Calculated properties

SevenNet-0 (machine-learned potential) predicts that monoclinic Al5GaAs6 [C2/m] has a formation energy of -0.18 eV/atom.
DFT-PBEsol gives B20 MnSi a formation energy of -0.58 eV/atom. Measurements on MnSi (P213) find a formation enthalpy of -58.8 kJ/mol (298 K).
MACE-MPA-0 (machine-learned potential) gives tetragonal AlCoFe2 [P4/mmm] (remark: doubtful: it relaxed to a cell whose proportions differ from the given one's by over 8%) a formation energy of -0.13 eV/atom.
DFT (LDA) predicts that a sheet of rhombohedral Ti2Te2P [R-3m] (1 layer) (remark: doubtful: it includes the strain energy of another functional's geometry) has a formation energy of -0.94 eV/atom.
PBE+D4 gives tetragonal Cu2AuAsS4 [P-42m] a formation energy of -0.15 eV/atom.
SevenNet-l3i5 (machine-learned potential) predicts that La2LuScO6 [R3] has a formation energy of -3.44 eV/atom.
DFT-PBEsol gives rhombohedral Sn2Rb2O3 [R-3m] a formation energy of -1.49 eV/atom.
DFT-PBEsol gives carrollite (Co2CuS4) a formation energy of -0.54 eV/atom.
DFT-PBEsol gives cubic Co3Mo [Pm-3m] a formation energy of -0.05 eV/atom. Measurements on Co3Mo (P63/mmc) find a formation enthalpy of -21.2 kJ/mol (298 K, solid-electrolyte emf data).
PET-OMAD-S (machine-learned potential) gives cubic AgBa2Sb [Fm-3m] a formation energy of -0.67 eV/atom.
DFT-PBEsol predicts that trigonal Ga4AlInAs6 [P3m1] has a formation energy of -0.29 eV/atom.
PBE+D4 gives stishovite (SiO2) [P42/mnm] a formation energy of -2.68 eV/atom. As measured, it has a formation enthalpy of -874.4 kJ/mol (stishovite, 298 K).
PBE+D3(BJ) gives rhombohedral MgNSe3 [R-3] a formation energy of -0.05 eV/atom.
MACE-MPA-0 (machine-learned potential) gives LaYTaNbO8 [P2] a formation energy of -3.34 eV/atom.
MACE-MPA-0 (machine-learned potential) predicts that monoclinic Ni7Co2Mn3 [P2/m] has a formation energy of -0.08 eV/atom.
MACE-MPA-0 (machine-learned potential) predicts that hexagonal AlGaIn2O6 [P-6m2] has a formation energy of -2.15 eV/atom.
PBEsol+D3 predicts that orthorhombic LaAsTe [Pnma] (remark: doubtful: it includes the strain energy of another functional's geometry) has a formation energy of -1.33 eV/atom.
DFT (LDA) predicts that rhombohedral In2S3 [R-3c] has a formation energy of -0.70 eV/atom. In the lab, In2S3 (I41/amd) shows a formation enthalpy of -355.8 kJ/mol (298 K).
optB88-vdW gives orthorhombic SnPbCl4 [Pmn21] a formation energy of -1.35 eV/atom.
DFT (LDA) gives orthorhombic MoWSSe3 [Pmn21] (remark: doubtful: it includes the strain energy of another functional's geometry) a formation energy of -0.76 eV/atom.
DFT-PBEsol gives trigonal Zn2ZrCu3 [P-3m1] a formation energy of -0.13 eV/atom.
MACE-MPA-0 (machine-learned potential) gives Tl3VSe4 [I-43m] a formation energy of -0.56 eV/atom.
DFT (LDA) predicts that monoclinic Sn2Sb2Se5 [Cm] (remark: doubtful: it includes the strain energy of another functional's geometry) has a formation energy of -0.27 eV/atom. In experiments on Sn2Sb2Se5 (phase not stated), the formation enthalpy is -338.6 kJ/mol, or -0.3899 eV/atom (298 K, EMF).
DFT-PBE predicts that cubic Ca6N2BiSb [Fm-3m] has a formation energy of -1.06 eV/atom.
DFT-PBE predicts that tetragonal LaLi5Si4 [P4/m] (remark: doubtful: it includes the strain energy of another functional's geometry) has a formation energy of -0.13 eV/atom.
DFT (LDA) gives NaLiTaNbO6 [R3] a formation energy of -3.01 eV/atom.
SevenNet-l3i5 (machine-learned potential) gives Cu2HfZr3 [Cm] (remark: doubtful: it relaxed to a cell whose proportions differ from the given one's by over 8%) a formation energy of -0.10 eV/atom.
MACE-MPA-0 (machine-learned potential) predicts that orthorhombic Mo2NbTi [Imm2] has a formation energy of -0.12 eV/atom.
PET-OMat-S (machine-learned potential) predicts that trigonal Hf2P2S [P-3m1] has a formation energy of -0.82 eV/atom.
PBE+D3(BJ) predicts that a sheet of monoclinic SnZrS4 [C2/m] (1 layer) has a formation energy of -0.97 eV/atom.
SevenNet-0+D3(BJ) (machine-learned potential) gives monoclinic HgCdTe2 [Cm] a formation energy of -0.23 eV/atom.
DFT-PBEsol predicts that tetragonal Zn4Ni3Cu [I4/mmm] has a formation energy of -0.23 eV/atom.